DFT results

| Compound | Space group | System | Method | Remark | Result | experiment |
|---|---|---|---|---|---|---|
| germanane (GeH) | P-3m1, No. 164 | 2D sheet, 3 monolayers | DFT (LDA) | - | hole eff. mass (directional harmonic avg.) 0.099 m₀ | - |
| SiO2 | - | (0001)-cut slab, approx. thickness 7 Å, S instead of the outermost O | rSCAN | - | EA 4.15 eV | - |
| BaSrZnAs2 | P3m1, No. 156 | - | DFT-PBEsol | doubtful | density of states within about 0.2 eV of the Fermi energy 0.174 states/eV per atom | - |
| LuSc2N3 | Immm, No. 71 | (010)-oriented surface, 4.6 Å thin film | DFT-PBE | - | ionization energy 3.13 eV | - |
| ordered Zr0.25Ti0.75O2 | I-42m, No. 121 | - | DFT-PBE | doubtful: it includes the strain energy of another functional's geometry | energy of mixing ΔE_mix (reference states: ZrO2 and TiO2, both in space group P42/nmc) -8.516 meV/atom | - |
| Ge2N2O | Imm2 | (110) surface, 11.8 Å film | r²SCAN+rVV10 | - | ionization energy 7.13 eV | - |
| NaYbS2 | R-3m, No. 166 | neutral H interstitial defect (H(i)), 28-atom supercell, referenced to the pure elements | DFT-r2SCAN | - | E_f 2.19 eV | - |
| LiGe2N3 | Cmc2_1, No. 36 | - | HSE06+D3(BJ) | - | calculated band gap 4.42 eV | band gap 4.16 eV |